How well do first-principles methods describe Ba2SnO4 (I4/mmm)?

Lattice constant a: calculated: DFT (PBE) 4.224 Å | experiment: 4.13 Å
Volume: calculated: CHGNet 0.3.0 (machine-learned potential) 17.09 Å³/atom; vdW-DF 17.89 Å³/atom; MACE-MPA-0 (machine-learned potential) 17.02 Å³/atom; PET-MAD-S 1.6 (machine-learned potential) 16.44 Å³/atom; DFT (PBEsol) 16.49 Å³/atom; rigid-ion Morse (force field) 16.36 Å³/atom; WC 16.54 Å³/atom; DFT (PBE) 17.13 Å³/atom | experiment: 16.17 Å³/atom (diffraction)
Lattice constant c: calculated: DFT (PBE) 13.44 Å | experiment: 13.299 Å (neutron powder diffraction); 13.295 Å (K2MgF4 type); 13.29 Å (powder X-ray diffraction)